First-principles data

crystal  space group  case  functional  result  observed
Cd₅S₂Se₂Te  P1, #1  ordered, space group Cm, 47% unlike pairs  MACE-MPA-0 (machine-learned potential)  energy per atom referenced to the C2/m atomic arrangement 0.353 meV atom⁻¹  -
Cu2ZnGeTe4  Ama2  +0.75% uniaxial strain along [010]  r2SCAN  cell volume per atom 27.3 Å3/atom  -
lead carbonate  Pmmn, #59  -  HSE06+BSE  ground-state direct-exciton binding energy 0.815 eV; E_opt (first bright exciton) 4.479 eV; RI at 589 nm (incl. excitons) 2.207  PbCO3 (cerussite, Pnma): refractive index 2.08 (at 589 nm, single value)
C4H12CuN2O4  P21/c  -  r2SCAN  effective mass of electrons 4.98 m_0  -
Zn₃SSeTe  Imm2, #44  uniaxial strain ε = -3% along [010]  HSE06@PBE  calculated direct band gap 1.794 eV  -
NiRh7Pd2  C2  -  HISS  density of electronic states g(E) within roughly 0.2 eV on either side of the Fermi level 0.394 states/eV per atom; spin polarization near E_F -63.05 %; max. atomic spin moment m_s 1.592 Bohr magnetons  -
aluminum telluride  Imm2, #44  same cell size and shape as Ga₂Te₃  PBEsol  mean NN distance 2.592 angstrom; Al-site bond length averaged over the 4 nearest neighbours 2.634 angstrom  -
B₂AsN  P4̄m2, #115  -  PBEsol  cell volume per atom 9.4 Å3/atom  -
Pu₂SOBr₂  P4̄m2, #115  -  r2SCAN  cell volume per atom 24.1 Å3/atom  -
MgIn2SiN4  I-42m  -  r2SCAN  bulk modulus 161 GPa  -
InTaO4  Cmcm  -2.4% biaxial strain in the (001) plane  HSE06  calculated VBM–CBM gap 4.60 eV  -
carbon disulfide  P4₂/mnm, #136  -  LDA  calculated VBM–CBM gap 2.50 eV  -
Ag4SbBi  F-43m  -  HSE06  density of electronic states g(E) within roughly 0.2 eV on either side of the Fermi level 0.311 states/eV per atom  -
Pt₃ZrTeSe₇  P3m1, #156  uniaxial strain ε = +3% along [112̄0]  GFN1-xTB (tight binding)  density of electronic states g(E) within roughly 0.4 eV on either side of the Fermi level 0.568 states/eV per atom  -
aluminum tetraoxycarbide  Cmc2₁, #36  under biaxial strain of +1% in the (001) plane  LAK  cell volume per atom 12.6 Å3/atom  unstrained Al4CO4 (Cmc21): volume 12.46 Å³/atom (diffraction)
Sr₄Ga₆O₁₂S  I4̄3m, #217  +2.25% (001) biaxial strain, out-of-plane dimension fixed  PET-OMat-S (machine-learned potential)  E_strained − E_unstrained 9.386 meV atom⁻¹; ⟨σ_∥⟩ (tension positive) 3.366 GPa  -
BaNiO3  Pm-3m  -  AM05+U  magnetization M 0.00 Bohr magnetons per atom  -
RaPbCl₆  R3̄, #148  -  HSE06  calculated direct band gap 2.739 eV; harmonic mean of the directional hole effective masses 1.988 m_0  -
WMoIrCu  Pmm2, #25  uniaxial strain ε = -1% along [010]  r2SCAN  unit-cell parameter a 2.735 angstrom; lattice constant b 4.329 angstrom; lattice parameter c 4.828 angstrom; ρ_calc 15.56 g cm⁻³; mean NN distance 2.676 angstrom; shortest Mo–neighbor distance in the first coordination shell 2.676 angstrom  -
RhNi₇  Fm3̄m, #225  -  r2SCAN  magnetization M 0.77 Bohr magnetons per atom  -
ordered Hf₀.₅Ti₁.₅N  P4mm, #99  uniaxial strain ∥ [001]: +2.25%, transverse dimensions constant  r²SCAN+SOC  density of electronic states g(E) within roughly 0.2 eV on either side of the Fermi level 0.459 states/eV per atom; E_strained − E_unstrained 5.770 meV atom⁻¹; uniaxial stress (tension positive) 6.040 GPa  -
Mo6SnGa  P4/mmm  -  PET-MAD-S 1.6 (machine-learned potential)  arithmetic mean of the Voigt and Reuss shear moduli 60.26 GPa; E_Hill 164.1 GPa; elastic modulus C11 288.1 GPa; elastic modulus C12 143.9 GPa; elastic modulus C13 161.0 GPa; elastic modulus C33 273.6 GPa  -
C₄H₅N₃O₅  P1̄, #2  -  r²SCAN+D3(BJ)  cell volume per atom 9.4 Å3/atom  volume 9.84 Å³/atom (170 K, diffraction)
L10 iron palladium  P4/mmm, #123  -  r2SCAN  cell volume per atom 13.7 Å3/atom  -